Calculated properties

Calculations on La2Au4CdGe (R-3m) with PBEsol yield a calculated VBM–CBM gap of 0.00 eV. Calculations on Mo3Ag (P2/m) with PET-MAD-S 1.6 (machine-learned potential) (remark: without LO-TO splitting) yield a highest phonon wavenumber at q = 0 (without LO–TO splitting) of 254 cm^-1. With LDA, we obtain for BFeNi (Ima2) (+2.4% [010] uniaxial strain, lateral dimensions fixed) a density of states within about 0.2 eV of the Fermi energy of 0.781 states/eV per atom, an electron spin polarization in an energy window around E$_F$ of -45.85 % and a largest local spin magnetic moment μ$_{spin}$ of 2.146 μ_B. Calculations on indium arsenate (P3$_1$21) with SevenNet-0+D3(BJ) (machine-learned potential) yield an elastic stiffness coefficient c$_{44}$ of 8.39 GPa, a Poisson's ratio ν$_H$ in the Hill approximation of 0.337, an isotropic aggregate V$_P$ of 2.666 km s⁻¹, a transverse acoustic velocity v$_T$ in polycrystalline form of 1.323 km s⁻¹ and a Debye characteristic temperature from elastic data of 179.2 K. With PBE, we obtain for Ag3AuCu2Sn2 (Amm2) (at 20 GPa) a density of states within about 0.2 eV of the Fermi energy of 0.246 states/eV per atom. Experiment gives InTe (tetragonal TlSe-type, I4/mcm) a band gap of 0.4 eV (77 K, scanning tunnelling spectroscopy). With HSE03, we obtain for InTe (P63/mmc) a calculated VBM–CBM gap of 0.00 eV. Calculations on ZnCO3 (R-3c) (same cell size and shape as MnCO3) with PBE0 yield a calculated min. direct gap of 7.028 eV. Calculations on In4GaBN6 (Cm) with r2SCAN yield an average nearest-neighbor distance at the 4-coordinate B site of 1.626 Å. With PBE, we obtain for Si$_4$TaTi$_3$ (Pmmm) (+1.6% biaxial strain in (001), no Poisson relaxation) a density of states within about 0.2 eV of the Fermi energy of 0.642 states/eV per atom, an energy relative to the unstrained structure of 5.599 meV/atom and an average of the two in-plane principal stresses (tension taken as positive) of 4.235 GPa. Calculations on As$_2$SrZr (R-3m) with rev-vdW-DF2 yield a density of states within about 0.2 eV of the Fermi energy of 0.171 states/eV per atom and an average Fermi velocity of 5.876 10⁵ m/s. Calculations on Ir$_4$Si$_4$Ta$_2$TiZr (Pm) (biaxially strained by -3% in the (001) plane) with LDA yield a density of states within about 0.4 eV of the Fermi energy of 0.513 states/eV per atom. With PBEsol+D3, we obtain for As$_2$Bi$_2$GaIn$_3$ (P-4m2) (remark: doubtful) an elastic stiffness coefficient c$_{44}$ of 27.82 GPa, a Poisson's ratio ν$_H$ in the Hill approximation of 0.347, an isotropic aggregate V$_P$ of 3.292 km s⁻¹, a transverse acoustic velocity v$_T$ in polycrystalline form of 1.595 km s⁻¹ and a Debye characteristic temperature from elastic data of 169.3 K. Calculations on InGa3N4 (Cm) with PBE yield a distance from gallium to the closest atom in its first coordination shell of 1.940 Å and a longest Ga bond length in the first coordination shell of 2.042 Å. Calculations on CoPtW$_2$ (Pmm2) with WC yield a density of states within about 0.2 eV of the Fermi energy of 0.579 states/eV per atom and an average Fermi velocity of 4.392 10⁵ m/s. With PET-OMat-S (machine-learned potential), we obtain for C$_2$PbSi (P3m1) (biaxially strained by -0.5% in the (10-10) plane) a lowest ω$_{opt}$(Γ) (< 0 if imaginary) of 137.5 cm^-1. With GW (G0W0@PBE), we obtain for In2GaYN4 (Pm) (+1% uniaxial strain along [001]) a calculated min. direct gap of 1.197 eV. Calculations on Al$_4$PSb$_3$ (Pmm2) (biaxially strained by -1% in the (001) plane) with PBEsol yield an atomic volume of 26.6 Å³/atom. Calculations on TaWCSi (R3m) (on the lattice of TaNbCSi) with PBEsol yield a density of states within about 0.2 eV of the Fermi energy of 0.721 states/eV per atom and an average Fermi velocity of 4.099 10⁵ m/s. Calculations on HfMoN$_2$ (P-6m2) with PBE yield an atomic volume of 10.9 Å³/atom. Calculations on full-Heusler AlFe$_2$Ta with PBEsol yield a bulk elastic modulus of 240 GPa. Calculations on Si$_7$Sn (P-43m) (biaxially strained by +0.5% in the (001) plane) with GFN1-xTB (tight binding) yield an energy relative to the unstrained structure of 0.414 meV/atom and an average of the two in-plane principal stresses (tension taken as positive) of 0.579 GPa. Calculations on K$_2$Na$_3$NiO$_4$ (Pmn2$_1$) with PBE+U yield a largest local spin magnetic moment μ$_{spin}$ of 2.010 μ_B. Calculations on CuAu-type BiNa (under 1.5 GPa pressure) with PBE yield an atomic volume of 27.9 Å³/atom. With PBE, we obtain for Ca$_2$Hg$_3$Si (R-3m) a heat of formation of -0.22 eV atom⁻¹.